First-principles data

MnP-type rhodium silicide / DFT-PBEsol / average volume per atom 13.5 Å3/atom [measured: RhSi (P21/c): volume 13.04 Å³/atom (diffraction)]
Pb4GeCSn2 (P-4m2, #115), 3/3 SL / DFT-PBEsol / average volume per atom 31.0 Å3/atom
In2AlGaAsSb3 (Pm, #6), 2/2 SL / MACE-MPA-0+D3(BJ) (machine-learned potential) / Debye temperature ΘD from the average sound velocity 213.9 K
CuPt-ordered In2AsSb / DFT (r2SCAN) / average volume per atom 31.8 Å3/atom